Computed values

With revPBE, we obtain for Ba₂BiNbO₆ (space group P4/mmm, no. 123) a mean density of states in a window of roughly ±0.2 eV centred on EF of 0.105 states/eV per atom.
With PW91, we obtain for ordered NdAl₀.₅Ga₀.₅O₃ (space group R-3, no. 148) a mean density of states in a window of roughly ±0.2 eV centred on EF of 3.073 states/eV per atom, a spin polarization near the Fermi level of 100 % and a highest spin magnetic moment among all atomic sites of 3.003 μ_B.
With r2SCAN, we obtain for Ni₃Fe (space group C2/m, no. 12) (biaxially strained by +1% in the (001) plane) a mean density of states in a window of roughly ±0.2 eV centred on EF of 1.023 states/eV per atom, a mean Fermi speed of 3.009 10⁵ m/s, a spin polarization near the Fermi level of -71.57 % and a highest spin magnetic moment among all atomic sites of 3.049 μ_B. In experiments on unstrained Ni3Fe (Pm-3m), the ordered moment is 2.75 μB (for Fe, neutron diffraction).
Calculations on HfNb₂CN₂ (space group P3m1, no. 156) (strained +2.25% in shear between [1-100] and [0001]) with r2SCAN yield a mean density of states in a window of roughly ±0.2 eV centred on EF of 0.393 states/eV per atom, a strain energy per atom of 3.879 meV atom⁻¹ and a shear component of the stress tensor of 4.766 GPa.
Calculations on Fe₂CoNi (space group Pmmm, no. 47) with PBEsol yield a mean density of states in a window of roughly ±0.2 eV centred on EF of 1.069 states/eV per atom, a mean Fermi speed of 2.868 10⁵ m/s, a spin polarization near the Fermi level of -40.47 % and a highest spin magnetic moment among all atomic sites of 2.484 μ_B.
With PBEsol, we obtain for CuAl (space group Pm-3m, no. 221) (at the lattice parameters of NiAl) a mean density of states in a window of roughly ±0.2 eV centred on EF of 0.275 states/eV per atom, a mean Fermi speed of 8.845 10⁵ m/s, a single-crystal elastic constant C11 of 192.9 GPa, a single-crystal elastic constant C12 of 198.0 GPa and a single-crystal elastic constant C44 of 92.87 GPa.
Calculations on Sr2TiRuO6 (space group I4/m) (-3% biaxial strain in the (110) plane, other dimensions held) with PBEsol yield a mean density of states in a window of roughly ±0.2 eV centred on EF of 0.534 states/eV per atom.
With rev-vdW-DF2, we obtain for Ga2NP (space group P-3m1) a mean density of states in a window of roughly ±0.2 eV centred on EF of 0.336 states/eV per atom and a mean Fermi speed of 8.806 10⁵ m/s.